rutile GeO2 (space group P42/mnm), (100) surface, 11.2 Å film / HSE06@PBE / computed electronic band gap 3.50 eV; vs experimental value: bulk GeO2 (rutile, P42/mnm): band gap 4.68 eV (10 K, optical absorption)
hexagonal close-packed Y, (10-11) surface plane, film thickness 13.6 Å / vdW-DF-C09 / near-Fermi-level density of states (DOS, window half-width ≈ 0.2 eV) 2.057 states/eV per atom
cubic Pd (space group Fm-3m), (111) surface plane, film thickness 13.4 Å / WC / electron work function 5.34 eV; vs experimental value: work function 5.55 eV ((111) face)
orthorhombic TaWN₂ (space group Pmm2), O at the N position (O_{N}) (next to 4 Ta and 2 W), 12.5% O-doped / DFT-PBEsol / near-Fermi-level density of states (DOS, window half-width ≈ 0.4 eV) 0.396 states/eV per atom
InGaSeTe, neutral vacant In site (Va_{In}) in a sheet, cell size N_atoms = 36 / DFT-PBEsol / height difference Δz between the highest and lowest atoms 5.364 Å / average outward breathing displacement of the defect's nearest neighbours -0.832 Å / maximum host-atom displacement 1.284 Å
Zr4CuHg (space group P4/mmm), (101) surface, 6.2 Å film / DFT-PBE / near-Fermi-level density of states (DOS, window half-width ≈ 0.2 eV) 1.383 states/eV per atom
L12 TiPt3 (space group Pm-3m), (111) surface, 11.3 Å film / DFT-r2SCAN / mean nearest-neighbour (NN) spacing 2.669 Å / slab thickness between the outermost nuclei 9.053 Å / minimum nearest-neighbour distance 2.604 Å
In2GaAlSb4 (space group P3m1), (11-20) surface, 11.2 Å film / DFT-PBEsol / CBM depth below vacuum 3.89 eV
monoclinic HfZr₃NbN₅ (space group Cm) / DFT-PBEsol / near-Fermi-level density of states (DOS, window half-width ≈ 0.4 eV) 0.332 states/eV per atom
monoclinic Sr₃CdGe₄Si (space group Cm) / DFT-PBEsol / near-Fermi-level density of states (DOS, window half-width ≈ 0.4 eV) 0.263 states/eV per atom
CdHg3Te4 (space group Pm-3m) / PET-OMat-S (machine-learned potential) / heat of formation -0.07 eV per atom
monoclinic InGaAl₂SbAs₃ (space group Pm) / DFT-PBEsol (remark: doubtful) / VRH shear modulus G 31.14 GPa / E_VRH 79.70 GPa / ν (Hill average) 0.280 / HV (empirical estimate) 4.702 GPa / polycrystalline P-wave velocity 4.638 km s⁻¹ / aggregate shear-wave velocity VS 2.564 km s⁻¹